Simulation summary

## ZnInAlS4 [I-4]
DFT-PBEsol results
incompressibility: 42 GPa

## MgHgO2 [C2/c, monoclinic]
OFR2 results
V/N: 13.0 A^3/atom

## NiGa2S4 [C2/m, monoclinic], uniaxial strain ∥ [010]: -4.5%, transverse dimensions constant
DFT-HSE06 results
calculated E_gap: 1.84 eV
expt.: unstrained NiGa2S4 (trigonal layered, P-3m1): optical gap = 1.5 eV (single crystal, reflectance with Kramers-Kronig analysis)

## Ga5P4Sb [Imm2], -0.5% biaxial strain in the (100) plane
mBEEF results
V/N: 21.7 A^3/atom

## HfMoSe3Te [P3m1, trigonal]
rVV10 results
incompressibility: 37 GPa

## ZrRuAl2 [F-43m, cubic]
DFT-PBEsol results
hole conductivity effective mass (directional harmonic mean): 0.446 m₀
GH: 41.01 GPa
polycrystalline Young's modulus (Hill): 113.3 GPa
single-crystal elastic constant C11: 171.8 GPa
single-crystal elastic constant C12: 152.3 GPa

## Y3RuZn2 [P4/mmm, tetragonal]
DFT-PBEsol results
formation energy from the elements: -0.35 eV atom⁻¹

## Cd2HgMgTe4 [Pmm2, orthorhombic]
DFT-PBEsol results
effective mass of electrons: 0.06 m₀

## Zn3AsBr2Cl [Pm, monoclinic]
DFT-PBEsol results
formation energy from the elements: -0.71 eV atom⁻¹

## wurtzite MgSe [P63mc], +1.2% biaxial strain in the (11-20) plane
DD-r2SCANH results
calculated minimum vertical band gap: 4.423 eV
expt.: unstrained MgSe (zincblende, F-43m): band gap = 4.0 eV

## Ag4SnSb [P4/mmm, tetragonal]
DFT-HSE06 results
remark: without LO-TO splitting
highest Γ-point phonon frequency: 145 1/cm

## HfSnGe2O8 [I-4, tetragonal]
DFT-PBEsol results
formation energy from the elements: -2.15 eV atom⁻¹

## MgY4Ga3 [P4/mmm]
PET-OMat-S (machine-learned potential) results
single-crystal elastic constant C44: 51.89 GPa
ν (Hill average): 0.316
longitudinal sound velocity vl (polycrystalline): 4.138 km s⁻¹
transverse sound velocity vt of the polycrystalline aggregate: 2.145 km s⁻¹
Debye temperature derived from elastic moduli: 248.9 K

## Sn2CSi [P-6m2]
SevenNet-l3i5 (machine-learned potential) results
V/N: 21.5 A^3/atom

## GaBP2 [P3m1, trigonal], ε_biax = -3% in the (0001) plane
DFT-PBEsol results
remark: without LO-TO splitting
highest Γ-point phonon frequency: 728 1/cm

## Cd2GeSiAs4 [I-4, tetragonal]
DFT-r2SCAN results
length of lattice vector a: 5.950 Å
lattice constant c: 11.12 Å
D_calc: 5.276 g cm⁻³
average nearest-neighbor distance: 2.446 Å